| formula | space group | case | method | remark | result | experiment |
|---|---|---|---|---|---|---|
| monoclinic InAlSe3(010) slab | Cc | - | DFT-r2SCAN | - | surface formation energy 0.39 J/m² | - |
| tetragonal NaBa2Sc2Os6Si6(001) slab | I4/mmm | - | DFT-r2SCAN | - | surface formation energy 0.23 J/m² | - |
| CaGa2O(BO3)2 | R-3c | - | DFT-r2SCAN | - | magnetization M 0.00 μB per atom | - |
| cubic LiIn5Se8 | F-43m | - | r2SCAN+rVV10 | - | average volume per atom 25.7 Å³/atom | - |
| Zr2CoAl3 | P63/mmc | - | DFT-r2SCAN | - | magnetization M 0.42 μB per atom | - |
| tetragonal Li2SrGeS4 | I-42m | - | DFT-HSE06 | - | average volume per atom 21.0 Å³/atom | volume = 20.73 Å³/atom (293 K, diffraction) |
| monoclinic Sc4Zr2Cu8Be12Zn3(001) slab | C2/m | - | DFT-r2SCAN | - | surface formation energy 1.87 J/m² | - |
| orthorhombic MgSnGeO4(100) slab | Pnma | - | DFT-PBEsol | - | surface formation energy 0.02 J/m² | - |
| monoclinic ordered In0.5Al0.5S | C2/c | - | r2SCAN+rVV10 | - | crystallographic density D_x 3.48 g/cm^3; decomposition energy ΔE_d (compound minus competing phases) 80 meV per atom; cohesive energy E_c 4.07 eV per atom | - |
| tetragonal Cs2AuH2(100) slab | I4/mmm | - | r2SCAN+rVV10 | - | surface formation energy 0.22 J/m² | - |
| HfTi4C4N | R-3m | dilute Cu solute | DFT-r2SCAN | - | copper heat of solution 1.93 eV; enthalpy of solution of Cu at saturation 1.93 eV; change in supercell volume due to one Cu atom 10.3 Å3; enthalpy of solution at saturation relative to that from the pure element 0.00 eV | - |
| rhombohedral CsC6 | R-3m | - | the RPA on formation and cohesion (on r2SCAN's orbitals) | - | compound formation energy from RPA total energies -0.08 eV per atom | - |
| orthorhombic Hf3Pt3CuInSn2(100) slab | Imm2 | - | DFT-r2SCAN | - | work function 4.37 eV | - |
| monoclinic LaTiClF6 | P2_1/m | - | derived from HSE06, and from the study of self-trapping (r2SCAN, with the carrier's self-interaction removed), with any spin-orbit correction | - | calculated E_g (incl. any SOC shift) − small electron polaron level depth 1.80 eV | - |
| trigonal CuScTe2 | P3m1 | - | r2SCAN+rVV10 | - | crystallographic density D_x 5.91 g/cm^3; decomposition energy ΔE_d (compound minus competing phases) 36 meV per atom; cohesive energy E_c 4.23 eV per atom | - |
| cubic La4Rh3 | I-43d | - | r2SCAN+rVV10 | - | shear modulus 19 GPa; Young's modulus E 51 GPa | - |
| rhombohedral NaLi5MgTe4 | R3m | - | optB86b-vdW | - | magnetization M 0.00 μB per atom | - |
| cubic Pr3Pt3Sb4 | I-43d | - | DFT-HSE06 | 4f levels left out | calculated band gap E_g 0.00 eV | - |
| orthorhombic TaRh6Tl5 | Cmmm | - | DFT-r2SCAN | - | ΔH_f -0.04 eV per atom | - |
| orthorhombic Tl2ZrO3 | Cmcm | - | HSEsol | - | calculated band gap E_g 2.76 eV | - |
| monoclinic Ag11AuV12F72 | P2/m | - | DFT-r2SCAN | - | ΔH_f -2.53 eV per atom | - |
| α-Bi2O3 | - | - | r2SCAN+D4 | - | average volume per atom 16.4 Å³/atom | volume = 16.51 Å³/atom (diffraction) |
| stannite Cu2CdSiTe4(001) slab | - | - | r2SCAN+rVV10 | may be polar | surface formation energy 1.00 J/m² | - |
| orthorhombic TiPd5In4 | Cmmm | - | DFT-r2SCAN | - | ΔH_f -0.55 eV per atom | - |